{"formula": "MgSi₂P₂S₂", "sg": "Fdd2", "xc": "r²SCAN", "calculated energy band gap [eV]": 2.05}
{"formula": "ZrTa2Ge3", "sg": "P-1", "case": "no spin", "xc": "r²SCAN", "mass density [g/cm^3]": 10.58, "cohesive energy per atom [eV/atom]": 6.02, "density of states at the Fermi energy [per eV per atom]": 0.261}
{"formula": "TiHf₃N", "sg": "C2/m", "xc": "r²SCAN", "net spin moment [Bohr magnetons per atom]": 0.00}
{"formula": "WO3", "sg": "P63cm", "observed": "WO3 (P21/c): volume 13.22 Å³/atom (diffraction)", "xc": "HSEsol", "V/N [A^3/atom]": 14.7}
{"formula": "Re₃MoC₂", "sg": "P-6m2", "xc": "r²SCAN", "calculated energy band gap [eV]": 0.00}
{"formula": "Nb₂Mg₄O₉", "sg": "P-3c1", "case": "gap: HSE06, wavelength: 589, thickness: 500", "xc": "r2SCAN with independent particles and HSE06's gap", "spread in the absorption edge across light polarizations [eV]": 0.37, "linear absorption coefficient at a wavelength of 589 nm [per μm]": 0.00, "theoretical maximum solar cell efficiency for a film 500 nm thick [%]": 0.0, "ε_∞ (IPA)": 3.85, "Abbe number": 35.9}
{"formula": "CrYS₃", "sg": "Pnma", "xc": "r2SCAN+rVV10", "bulk modulus K [GPa]": 94}
{"formula": "ZrIn₂Co₂TeO₁₀", "sg": "P2₁", "xc": "r2SCAN+U+rVV10", "net spin moment [Bohr magnetons per atom]": 0.00}
{"formula": "Li10Fe6V(PO4)8", "sg": "P1", "xc": "r2SCAN+U", "mass density [g/cm^3]": 3.44, "formation energy ΔE_cp relative to the most competing phases [meV atom⁻¹]": 21}
{"formula": "NiSrC", "sg": "Cmce", "xc": "r²SCAN", "mass density [g/cm^3]": 4.74, "formation energy ΔE_cp relative to the most competing phases [meV atom⁻¹]": 55, "cohesive energy per atom [eV/atom]": 4.79, "density of states at the Fermi energy [per eV per atom]": 0.32}
{"formula": "Ga₃S₇", "sg": "P2₁", "xc": "r2SCAN+rVV10", "mass density [g/cm^3]": 3.00, "formation energy ΔE_cp relative to the most competing phases [meV atom⁻¹]": 42, "cohesive energy per atom [eV/atom]": 3.63}
{"formula": "MgAgLaSe₃", "sg": "P6₃/mmc", "xc": "r2SCAN+rVV10", "enthalpy of formation [eV/atom]": -1.26}
{"formula": "Sr2Ag2O3", "sg": "Cc", "xc": "r²SCAN", "V/N [A^3/atom]": 19.1}
{"formula": "Co4Rh5Be3", "sg": "P4/mmm", "xc": "r²SCAN", "net spin moment [Bohr magnetons per atom]": 0.00}
{"formula": "Sn₂ZrO₄", "sg": "P4/nmm", "xc": "HSE", "calculated minimum direct energy gap [eV]": 2.14, "calculated band gap with SOC [eV]": 0.81}
{"formula": "Re₃W", "sg": "P4₂/mmc", "xc": "r²SCAN", "V/N [A^3/atom]": 15.2}
{"formula": "Ga₃ZnCo₃", "sg": "P6₃/mmc", "xc": "r²SCAN", "net spin moment [Bohr magnetons per atom]": 0.45}
{"formula": "KNiCoSe2", "sg": "I-4m2", "xc": "GGA-PBEsol", "enthalpy of formation [eV/atom]": -0.52}
{"formula": "Bi₄Te₅", "sg": "R3m", "xc": "HSE06+D3", "V/N [A^3/atom]": 32.7}
{"formula": "Sr₂GeO₃", "sg": "P1", "xc": "r²SCAN", "enthalpy of formation [eV/atom]": -2.46}
{"formula": "MoNbAlO₇", "sg": "P2₁2₁2", "xc": "r2SCAN+rVV10", "enthalpy of formation [eV/atom]": -2.68}
{"formula": "3C-germanium carbide", "xc": "r²SCAN", "V/N [A^3/atom]": 11.9}
{"formula": "RuCo₂BaO₅", "sg": "Cm", "xc": "r2SCAN+U", "V/N [A^3/atom]": 13.0}
{"formula": "BeFe₃WTi", "sg": "P6₃mc", "xc": "GGA-PBEsol", "remark": "the magnetic order is undecided", "maximum local moment m_max [Bohr magnetons]": 1.32, "magnetisation μ_0M [T]": 0.00, "absolute value of the spin polarization at E_F [%]": 0.00, "energy change from FM to the most stable non-FM ordering [meV per magnetic atom]": -2}
{"formula": "Ga₂Ni₂O₅", "sg": "P4/mmm", "xc": "r2SCAN+U", "remark": "the magnetic order is undecided", "net spin moment [Bohr magnetons per atom]": 0.00}
{"formula": "Mn2NbSb", "sg": "I4/mmm", "xc": "r²SCAN", "V/N [A^3/atom]": 17.2}
{"formula": "CrSnS2", "sg": "P2/c", "xc": "r²SCAN", "mass density [g/cm^3]": 4.69, "formation energy ΔE_cp relative to the most competing phases [meV atom⁻¹]": 37, "cohesive energy per atom [eV/atom]": 3.88, "density of states at the Fermi energy [per eV per atom]": 0.19}
{"formula": "Lu2Cu2O7", "sg": "Fd-3m", "xc": "r2SCAN+U", "bulk modulus K [GPa]": 191}
{"formula": "mercuric fluoride", "sg": "Cmce", "observed": "HgF2 (Fm-3m): cohesive energy 2.25 eV per atom (heats of formation)", "xc": "r²SCAN", "mass density [g/cm^3]": 9.32, "formation energy ΔE_cp relative to the most competing phases [meV atom⁻¹]": 22, "cohesive energy per atom [eV/atom]": 2.33}
{"formula": "CdNaOF", "sg": "P4/mmm", "xc": "HSE", "calculated energy band gap [eV]": 1.50}
{"formula": "ReNaSiO₆", "sg": "P-1", "xc": "r²SCAN", "mass density [g/cm^3]": 4.02, "formation energy ΔE_cp relative to the most competing phases [meV atom⁻¹]": 36, "cohesive energy per atom [eV/atom]": 5.66}
{"formula": "ZrNiZnO₅", "sg": "P2₁2₁2₁", "xc": "r2SCAN+U", "enthalpy of formation [eV/atom]": -2.10}